compound	symmetry	theory	result	measured
Ga2O4Sr	P21/c, no. 14	LDA	high-frequency dielectric constant 3.45	-
CInZr2 MAX phase	-	HSE	G (polycrystalline average) 93.8 GPa; tensile modulus (isotropic) 227 GPa; isotropic Poisson's ratio 0.208; stiffness matrix element C11 277 GPa; stiffness matrix element C12 66.0 GPa; stiffness matrix element C13 60.1 GPa	-
Tl2Ba2CaCu2O8	I4/mmm	vdW-DF2	cell volume per atom 16.1 Å^3/atom	volume 14.52 Å³/atom (diffraction)
C11b CuHf2	-	r2SCAN-L	cell volume per atom 18.7 Å^3/atom	volume 18.64 Å³/atom (diffraction)